DFT results

Crystal; Space group; Case; experimental value; Theory; Volume per atom [Å3/atom]
CuAu-ordered InGaSb2; P-4m2; -; -; SevenNet-0 (machine-learned potential); 33.3
zinc-blende CdS; -; -; volume = 24.81 Å³/atom (diffraction); DFT-PBE; 25.9
L21 Ni2MnSi; -; -; -; DFT-r2SCAN; 11.4
Fe3AsO4F3; R3, no. 146; -; -; PBE+U; 17.5
IrCuAl2; P63mc; -1.2% uniaxial strain along [1-100]; -; DFT-PBEsol; 14.4
TiW3CN3; P3m1, no. 156; -; -; PET-OMat-S (machine-learned potential); 10.3
γ-Ge3N4; Fd-3m; -; -; DFT (LDA); 9.8
Sn2PbSiGe4; Pm; -; -; GFN1-xTB (tight binding); 27.7
PbGe; F-43m; -; -; DFT-r2SCAN; 31.7
Ti2TaNbSe8; C2/m, no. 12; -; -; SevenNet-0 (machine-learned potential); 22.9
gamma-Fe2SiO4; Fd-3m; -; volume = 9.98 Å³/atom (296 K, diffraction); SevenNet-l3i5 (machine-learned potential); 10.3
BaTaTe3; P63/mmc, no. 194; at 4.5 GPa; -; DFT-PBEsol; 28.4
ordered Hf0.5Ti0.5Si; P21/m, no. 11; -1.6% biaxial strain in the (001) plane; -; CHGNet 0.3.0 (machine-learned potential); 16.0
rock-salt BaSe; Fm-3m, no. 225; -; volume = 35.94 Å³/atom (diffraction); DFT-PBE; 36.9
Co2AlO4 spinel; -; -; -; DFT-PBEsol; 9.7
dreyerite (BiVO4); -; -2.4% biaxial strain in the (001) plane; unstrained BiVO4 (I41/amd): volume = 14.63 Å³/atom (diffraction); DFT-PBE; 14.3
CdCl2; R-3m, no. 166; -; volume = 24.94 Å³/atom (diffraction); PET-MAD-S 1.6+D3(BJ) (machine-learned potential); 24.7
ordered HgS0.8Te0.2; I-4m2, no. 119; -; -; DFT-PBEsol; 27.2
FeIn2S4; Fd-3m, no. 227; -; -; DFT-PBEsol; 20.7
ordered TiSi0.75Ge0.25; Fmmm, no. 69; +1.2% uniaxial strain along [001]; -; MACE-MPA-0 (machine-learned potential); 15.0
BaCaTi2O6; P4/mmm, no. 123; -; -; DFT-r2SCAN; 12.1
PtCuTe2; P4/mmm, no. 123; -; -; PET-OMat-S (machine-learned potential); 21.3
ordered W0.5Mo0.5Te2; P-3m1, no. 164; -0.75% biaxial strain in the (0001) plane; -; rev-vdW-DF2; 25.1
WVO4; Cmmm, no. 65; spins alternating (110) planes; -; vdW-DF2; 11.4
Mg2SnSiO6; R3, no. 146; +3% uniaxial strain along [0001]; -; rigid-ion Morse (force field); 10.5
YGa2N3; P-3m1, no. 164; -; -; r2SCAN+rVV10; 11.0
InGaAsP; Cm, no. 8; -; -; PET-OMat-S (machine-learned potential); 25.1
TiCo6Ge3Si3; P-6m2, no. 187; at 6 GPa; -; DFT-PBEsol; 11.6
RuIrGeSi; P4mm, no. 99; +1% biaxial strain in the (001) plane; -; DFT-PBEsol; 13.5
WMoCo6; P-6m2; -0.5% biaxial strain in the (0001) plane; -; PET-OMat-S (machine-learned potential); 11.4
CdCl2-type NiCl2; R-3m, no. 166; -; volume = 20.31 Å³/atom (diffraction); DFT (LDA); 18.0
ordered Si0.5Ge2.5N4; Pm, no. 6; -3% biaxial strain in the (010) plane; -; PET-OMAD-S+D3(BJ) (machine-learned potential); 11.3